CuAlS2 (P-4m2)
functional: DFT (r2SCAN)
static dielectric constant: 8.0
measured: CuAlS2 (I-42d): static permittivity = 7

SnV2O6 (C2/m, #12)
functional: r2SCAN+U and HSE06
static dielectric constant: 23.8

BiMn(BO3)2 (P-1, #2)
functional: r2SCAN+U and HSE06
static dielectric constant: 18.3

alpha-zinc pyrovanadate
functional: DFT (r2SCAN)
static dielectric constant: 9.4
measured: static permittivity = 9.67 (polycrystal, microwave dielectric measurement)

spinel Dy2CdS4
functional: r2SCAN and r2SCAN+rVV10
static dielectric constant: 13.3

Mg2MnWO6 (R3)
functional: r2SCAN+U and HSE06
static dielectric constant: 16.3

barium carbide (C2/c, #15)
functional: DFT (r2SCAN)
static dielectric constant: 9.9

Sr3InCrO6 (R-3c, #167)
functional: r2SCAN+U and HSE06
static dielectric constant: 12.5

Cd3O2S (Cc)
functional: DFT (r2SCAN)
static dielectric constant: 11.7

β-Na2CuP2O7
functional: r2SCAN and HSE06
static dielectric constant: 4.9

ordered MgTe0.5S0.5 (P3m1, #156)
functional: r2SCAN and r2SCAN+rVV10
static dielectric constant: 7.2

ScNbO4 (I41/a)
functional: DFT (r2SCAN)
static dielectric constant: 32.7

ordered Sr1.5Ca0.5CuO3 (Cm, #8)
functional: r2SCAN and HSE06
static dielectric constant: 12.3

K2Ni(CO3)2·4H2O (P2_1/c, #14)
functional: r2SCAN+U+rVV10 and HSE06
static dielectric constant: 5.5

TeS (P212121)
functional: r2SCAN and r2SCAN+rVV10
static dielectric constant: 13.1

superfluorous phase B (Mg10Si3O14F4)
functional: DFT (r2SCAN)
static dielectric constant: 7.9